Calculated properties

* orthorhombic HfZrCo2Zn in #44, +2.25% strain along [010], no Poisson relaxation: HSE12s calculated bandgap energy 0.0 eV
* cubic Ge6SiO8 in #216, in the unit cell of Sn6SiO8: DFT-r2SCAN calculated bandgap energy 3.1 eV
* InGaN2 in P-4m2, at 10 GPa: B3PW91 calculated bandgap energy 2.0 eV; vs expt.: In0.5Ga0.5N (alloy, wurtzite, P63mc): band gap = 1.75 eV (film, 295 K, optical absorption)
* ZnSn3O4 in Pmm2: GW (G₀W₀@r2SCAN) calculated bandgap energy 1.1 eV
* hexagonal SnSSe in #186: DD-RSH-CAM calculated bandgap energy 1.7 eV; vs expt.: SnSSe (alloy, P-3m1): band gap = 1.59 eV (nanostructure, diffuse reflectance)
* triclinic Au2SbAsS4 in #1, (010) biaxial strain, ε = -1%: WC calculated bandgap energy 1.2 eV
* cubic NbO in #221, (110) biaxial strain, ε = +1%: DFT-r2SCAN calculated bandgap energy 0.0 eV; vs expt.: unstrained NbO (Pm-3m): band gap = 0 eV (a metal, no gap)
* trigonal Ga3AlP2Sb2 in #156, uniaxial strain ε = +1% along [11-20]: DFT-PBEsol calculated bandgap energy 0.0 eV
* ZrRu2Si in Fm-3m, at 3 GPa: DFT-HSE06 calculated bandgap energy 0.9 eV
* tetragonal GeSi7C8 in #115, in the unit cell of SnSi7C8: DFT-HSE06 calculated bandgap energy 2.2 eV
* trigonal Zn4SSeTe2 in #156: DFT-HSE06 calculated bandgap energy 1.4 eV
* Cd2Pb2ZnSe5 in R3m: DFT-HSE06 calculated bandgap energy 1.2 eV